First-principles data

Q: What does DFT-r2SCAN give for Ni₄SnSi₃ (Pm, #6)?
A: The mean atomic volume is 13.1 A^3/atom.

Task: estimate the DFT-r2SCAN result for Y2CdGe2 (P4/mbm).
Answer: ΔE_f -0.82 eV/atom

Task: estimate the DFT-r2SCAN result for Pr₂Fe₃Co₆Si₉ (I4/mmm, #139) (remark: 4f moments left out; the magnetic order is undecided).
Answer: magnetic moment per atom 0.07 μB per atom

Task: estimate the DFT-r2SCAN result for CuNiGa₄S₈ (P1, #1).
Answer: crystal density 3.82 g/cm³ and cohesive energy 3.77 eV/atom

Task: estimate the DFT-HSE06 result for LiAlC (P6₃mc, #186).
Answer: calculated min. direct gap 3.96 eV

Q: What does r2SCAN+rVV10 give for Na₂B₃O (I4/mmm, #139)?
A: The magnetic moment per atom is 0.00 μB per atom.

Task: estimate the DFT-PBE result for BaPtTe (P6₃mc, #186).
Answer: mean atomic volume 32.1 A^3/atom

Q: What does DFT-r2SCAN give for LaPd₂Bi₂ (P4/nmm, #129)?
A: The ΔE_f is -0.71 eV/atom.

Experimentally, CaZn2Sb2 (P-3m1) has a volume of 25.50 Å³/atom (diffraction).
Task: estimate the DFT-HSE06 result for CaZn₂Sb₂ (P3̄m1, #164).
Answer: mean atomic volume 25.8 A^3/atom

Task: estimate the r2SCAN+rVV10 result for Be6AsP3 (P42/nmc).
Answer: crystal density 2.72 g/cm³, signed distance to the hull of all other phases (positive above) 3 meV/atom and cohesive energy 3.99 eV/atom

Q: What does DFT-r2SCAN give for K₂NaAlH₅ (Pmm2, #25)?
A: The mean atomic volume is 14.8 A^3/atom.

Q: What does r2SCAN+U give for BaTiF6 (R-3m)?
A: The ΔE_f is -3.95 eV/atom.

Task: estimate the DFT-r2SCAN result for BaCoMnOS₂ (P2₁/m, #11).
Answer: crystal density 4.36 g/cm³ and cohesive energy 4.76 eV/atom

In experiments on Sr2MnMoO6 (P21/c), the ordered moment is 4.17 μB (for Mn, 1.8 K, neutron powder diffraction).
Task: estimate the r2SCAN+U result for cubic double perovskite Sr2MnMoO6 (Fm-3m).
Answer: largest site-resolved magnetic moment 4.11 μ_B, magnetic polarization J 0.00 T and ferromagnetic stabilization energy relative to the lowest competing magnetic order -19 meV per magnetic atom

Task: estimate the r2SCAN+U+rVV10 result for LiTl3MnCl6 (R-3m).
Answer: ΔE_f -1.40 eV/atom

Measurements on LiCoO2 (layered rhombohedral, R-3m) find a density of 5.05 g/cm³.
Q: What does DFT-r2SCAN give for lithium cobaltate (P1̄, #2)?
A: The crystal density is 5.14 g/cm³, the signed distance to the hull of all other phases (positive above) is 86 meV/atom and the cohesive energy is 4.66 eV/atom.